Zn2NBr, freestanding sheet / LDA / lowest optical phonon at the zone centre (negative if imaginary): 75.72 cm⁻¹
GaAlP2 in P-4m2 / PBE+D3(BJ) / lowest optical phonon at the zone centre (negative if imaginary): 116.9 cm⁻¹
orthorhombic IrSn4 in No. 68, +1.5% equibiaxial strain in (001) / MACE-MPA-0 (machine-learned potential) / volume: 24.0 Å³ per atom; vs observed: unstrained IrSn4 (I41/acd): volume = 22.66 Å³/atom (diffraction)
antifluorite potassium oxide in No. 225, [111] axis strained uniaxially by -0.8% / PET-OMAD-S (machine-learned potential) (remark: without LO-TO splitting) / highest zone-center phonon: 204 cm⁻¹